DFT results

With rev-vdW-DF2, we obtain for 1T-HfSe2 a Hill shear modulus of 24.50 GPa, a Young's modulus (Voigt–Reuss–Hill average) of 59.59 GPa, a stiffness matrix element C11 of 120.7 GPa, a stiffness matrix element C12 of 24.39 GPa and a stiffness matrix element C13 of 9.16 GPa.
Calculations on AgNiV in #44 with PET-OMat-S (machine-learned potential) yield a Hill shear modulus of 48.61 GPa, a Young's modulus (Voigt–Reuss–Hill average) of 131.3 GPa, a Poisson's ratio (Voigt–Reuss–Hill average) of 0.351, a polycrystalline longitudinal sound velocity of 4.924 km s⁻¹, a vt (polycrystal) of 2.359 km s⁻¹ and a θD from the mean sound velocity of 329.4 K.
With r2SCAN+rVV10, we obtain for InGaYN3 in #156 a Hill shear modulus of 73.22 GPa, a Young's modulus (Voigt–Reuss–Hill average) of 194.7 GPa, a stiffness matrix element C11 of 314.8 GPa, a stiffness matrix element C12 of 159.6 GPa and a stiffness matrix element C13 of 99.39 GPa.
Measurements on TaC (Fm-3m) find a shear modulus of 216 GPa (room-temperature experiment of Brown et al. 1966) and a Young's modulus of 560 GPa. With SevenNet-0 (machine-learned potential), we obtain for TaC in P63/mmc (started as wurtzite) a Hill shear modulus of 48.40 GPa, a Young's modulus (Voigt–Reuss–Hill average) of 136.0 GPa and an energy relative to the P-62m phase of -215.9 meV atom⁻¹.
With DFT (PBE), we obtain for CaMg2Sb2 in P-3m1 a Hill shear modulus of 25.88 GPa, a Young's modulus (Voigt–Reuss–Hill average) of 63.84 GPa, a stiffness matrix element C11 of 78.17 GPa, a stiffness matrix element C12 of 27.31 GPa and a stiffness matrix element C13 of 20.90 GPa.
With PET-OMAD-S (machine-learned potential), we obtain for HfZr2TaN4 in P3m1 a Hill shear modulus of 145.5 GPa, a Young's modulus (Voigt–Reuss–Hill average) of 366.2 GPa, a stiffness matrix element C11 of 460.1 GPa, a stiffness matrix element C12 of 151.8 GPa, a stiffness matrix element C13 of 149.4 GPa and a stiffness matrix element C33 of 450.0 GPa.
Calculations on Sr3BaF8 in #166 with PET-MAD-S 1.6+D3(BJ) (machine-learned potential) yield a Hill shear modulus of 32.61 GPa, a Young's modulus (Voigt–Reuss–Hill average) of 84.87 GPa, a stiffness matrix element C11 of 113.6 GPa, a stiffness matrix element C12 of 49.13 GPa, a stiffness matrix element C13 of 50.11 GPa and a stiffness matrix element C33 of 114.2 GPa.
With PET-OMat-S (machine-learned potential), we obtain for PbSi6C in #1 a Hill shear modulus of 46.56 GPa, a Young's modulus (Voigt–Reuss–Hill average) of 118.3 GPa, a Poisson's ratio (Voigt–Reuss–Hill average) of 0.271, a polycrystalline longitudinal sound velocity of 5.929 km s⁻¹, a vt (polycrystal) of 3.325 km s⁻¹ and a θD from the mean sound velocity of 412.1 K.
Calculations on HfTa2Nb2C5 in Imm2 with PET-OMAD-S (machine-learned potential) yield a Hill shear modulus of 152.1 GPa and a Young's modulus (Voigt–Reuss–Hill average) of 385.9 GPa.
In the lab, ZrC (Fm-3m) shows a shear modulus of 173 GPa (298 K) and a Young's modulus of 400 GPa (298 K). Calculations on zinc-blende ZrC in F-43m with PET-OMAD-S (machine-learned potential) yield a Hill shear modulus of 42.74 GPa, a Young's modulus (Voigt–Reuss–Hill average) of 117.0 GPa, a stiffness matrix element C11 of 187.3 GPa, a stiffness matrix element C12 of 129.7 GPa and a stiffness matrix element C44 of 55.66 GPa.
Measurements on NiCoFeMn (Fm-3m) find a shear modulus of 77 GPa (polycrystal) and a Poisson's ratio of 0.22 (polycrystal). With SevenNet-l3i5 (machine-learned potential), we obtain for NiCoFeMn in #47 (remark: doubtful: it relaxed to a cell whose proportions differ from the given one's by over 8%) a Hill shear modulus of 65.21 GPa, a Young's modulus (Voigt–Reuss–Hill average) of 175.2 GPa, a Poisson's ratio (Voigt–Reuss–Hill average) of 0.343, a polycrystalline longitudinal sound velocity of 5.701 km s⁻¹, a vt (polycrystal) of 2.787 km s⁻¹ and a θD from the mean sound velocity of 415.4 K.
Calculations on B2 RhY in #221 with DFT (PBEsol) yield a Hill shear modulus of 37.86 GPa, a Young's modulus (Voigt–Reuss–Hill average) of 102.9 GPa, a stiffness matrix element C11 of 166.6 GPa, a stiffness matrix element C12 of 98.19 GPa, a stiffness matrix element C44 of 40.53 GPa and a Drude plasma energy ħω_p averaged over directions of 4.348 eV.
With DFT (PBEsol), we obtain for wurtzite MgTe a Hill shear modulus of 11.13 GPa, a Young's modulus (Voigt–Reuss–Hill average) of 30.30 GPa, a stiffness matrix element C11 of 52.51 GPa, a stiffness matrix element C12 of 31.01 GPa and a stiffness matrix element C13 of 26.26 GPa.
Calculations on Zn2MgSe3 in #156 with MACE-MPA-0 (machine-learned potential) yield a Hill shear modulus of 22.12 GPa, a Young's modulus (Voigt–Reuss–Hill average) of 58.19 GPa, a stiffness matrix element C11 of 88.96 GPa, a stiffness matrix element C12 of 37.64 GPa, a stiffness matrix element C13 of 30.70 GPa and a stiffness matrix element C33 of 96.24 GPa.
With MACE-MPA-0 (machine-learned potential), we obtain for AlZnScO4 in #160 a Hill shear modulus of 67.24 GPa, a Young's modulus (Voigt–Reuss–Hill average) of 178.4 GPa, a stiffness matrix element C11 of 270.1 GPa, a stiffness matrix element C12 of 125.0 GPa, a stiffness matrix element C13 of 118.9 GPa and a stiffness matrix element C33 of 276.3 GPa.
Experimentally, HgS (F-43m) has a C11 of 81.3 GPa (β, 300 K), a C12 of 62.2 GPa (cubic) and a C44 of 26.4 GPa (cubic). With r2SCAN+rVV10, we obtain for zinc blende HgS a Hill shear modulus of 13.30 GPa, a Young's modulus (Voigt–Reuss–Hill average) of 37.23 GPa, a stiffness matrix element C11 of 70.51 GPa, a stiffness matrix element C12 of 57.02 GPa, a stiffness matrix element C44 of 20.90 GPa and a Poisson's ratio (Voigt–Reuss–Hill average) of 0.399.
As measured, Rh (Fm-3m) has a shear modulus of 153 GPa and a Young's modulus of 386 GPa (293 K, 99% purity). Calculations on hexagonal close-packed Rh with PET-OMAD-S (machine-learned potential) yield a Hill shear modulus of 133.4 GPa, a Young's modulus (Voigt–Reuss–Hill average) of 348.7 GPa, a stiffness matrix element C11 of 513.7 GPa, a stiffness matrix element C12 of 164.9 GPa, a stiffness matrix element C13 of 216.7 GPa and a stiffness matrix element C33 of 477.1 GPa.
With MACE-MPA-0 (machine-learned potential), we obtain for Ni8PtCo3 in #12 a Hill shear modulus of 107.3 GPa and a Young's modulus (Voigt–Reuss–Hill average) of 277.2 GPa.
With DFT (PBE), we obtain for In2ScAlO4 in P-3m1 (remark: doubtful) a Hill shear modulus of 62.36 GPa, a Young's modulus (Voigt–Reuss–Hill average) of 160.4 GPa, a stiffness matrix element C11 of 217.4 GPa, a stiffness matrix element C12 of 89.31 GPa, a stiffness matrix element C13 of 43.88 GPa and a stiffness matrix element C33 of 346.8 GPa.
Calculations on AlScYN3 in #156 with PET-OMAD-S (machine-learned potential) yield a Hill shear modulus of 117.8 GPa, a Young's modulus (Voigt–Reuss–Hill average) of 294.4 GPa, a stiffness matrix element C11 of 362.2 GPa, a stiffness matrix element C12 of 128.8 GPa, a stiffness matrix element C13 of 91.44 GPa and a stiffness matrix element C33 of 417.8 GPa.
With PBE+D3(BJ), we obtain for ScSbSe2Te in #160 a Hill shear modulus of 26.30 GPa, a Young's modulus (Voigt–Reuss–Hill average) of 64.87 GPa, a stiffness matrix element C11 of 85.73 GPa, a stiffness matrix element C12 of 24.07 GPa and a stiffness matrix element C13 of 22.58 GPa.
Calculations on HgCdSSe in #156 with Stillinger-Weber (force field) yield a Hill shear modulus of 27.85 GPa, a Young's modulus (Voigt–Reuss–Hill average) of 72.23 GPa, a stiffness matrix element C11 of 99.76 GPa, a stiffness matrix element C12 of 42.67 GPa, a stiffness matrix element C13 of 37.02 GPa and a stiffness matrix element C33 of 101.0 GPa.
Calculations on Ti2TaCo6Al3 in Pmm2 with MACE-MPA-0 (machine-learned potential) yield a Hill shear modulus of 66.62 GPa and a Young's modulus (Voigt–Reuss–Hill average) of 177.5 GPa.
Calculations on AuCs2SbBr6 in #123 with PET-MAD-S 1.6 (machine-learned potential) yield a Hill shear modulus of 9.12 GPa, a Young's modulus (Voigt–Reuss–Hill average) of 24.03 GPa, a stiffness matrix element C11 of 54.49 GPa, a stiffness matrix element C12 of 18.77 GPa, a stiffness matrix element C13 of 12.79 GPa and a stiffness matrix element C33 of 22.12 GPa.
With SevenNet-0 (machine-learned potential), we obtain for ZnMg3Se4 in #65 a Hill shear modulus of 28.23 GPa, a Young's modulus (Voigt–Reuss–Hill average) of 74.37 GPa, a Poisson's ratio (Voigt–Reuss–Hill average) of 0.317, a polycrystalline longitudinal sound velocity of 4.803 km s⁻¹, a vt (polycrystal) of 2.485 km s⁻¹ and a θD from the mean sound velocity of 302.0 K.
Calculations on AlInP2 in #156 with PBEsol+D3(BJ) yield a Hill shear modulus of 36.61 GPa, a Young's modulus (Voigt–Reuss–Hill average) of 95.04 GPa, a stiffness matrix element C11 of 130.6 GPa, a stiffness matrix element C12 of 57.04 GPa and a stiffness matrix element C13 of 43.07 GPa.
Calculations on SnBiAg2 in #187 with PET-MAD-S 1.6 (machine-learned potential) yield a Hill shear modulus of 3.63 GPa, a Young's modulus (Voigt–Reuss–Hill average) of 10.67 GPa, a stiffness matrix element C11 of 66.22 GPa, a stiffness matrix element C12 of 60.34 GPa, a stiffness matrix element C13 of 58.62 GPa and a stiffness matrix element C33 of 95.45 GPa.
Calculations on MoMg2As2F in #187 with PET-MAD-S 1.6 (machine-learned potential) yield a Hill shear modulus of 26.72 GPa, a Young's modulus (Voigt–Reuss–Hill average) of 71.71 GPa, a stiffness matrix element C11 of 111.0 GPa, a stiffness matrix element C12 of 31.88 GPa, a stiffness matrix element C13 of 68.04 GPa and a stiffness matrix element C33 of 161.9 GPa.
With PET-OMAD-S (machine-learned potential), we obtain for WTiLi2O6 in #146 a Hill shear modulus of 68.65 GPa, a Young's modulus (Voigt–Reuss–Hill average) of 172.2 GPa, a stiffness matrix element C11 of 212.7 GPa, a stiffness matrix element C12 of 56.67 GPa, a stiffness matrix element C13 of 69.02 GPa and a stiffness matrix element C33 of 238.9 GPa.
Calculations on MgCoO3 in R-3 with r2SCAN+rVV10 yield a Hill shear modulus of 96.14 GPa, a Young's modulus (Voigt–Reuss–Hill average) of 247.7 GPa, a stiffness matrix element C11 of 351.7 GPa, a stiffness matrix element C12 of 159.7 GPa, a stiffness matrix element C13 of 114.1 GPa and a stiffness matrix element C33 of 292.2 GPa.
Calculations on Zn3CdSSe3 in #160 with PET-OMAD-S (machine-learned potential) yield a Hill shear modulus of 24.67 GPa, a Young's modulus (Voigt–Reuss–Hill average) of 65.37 GPa, a stiffness matrix element C11 of 101.4 GPa, a stiffness matrix element C12 of 44.68 GPa, a stiffness matrix element C13 of 40.20 GPa and a stiffness matrix element C33 of 106.8 GPa.
With MEAM (force field), we obtain for Ni5Fe3 in #25 a Hill shear modulus of 73.27 GPa and a Young's modulus (Voigt–Reuss–Hill average) of 193.3 GPa.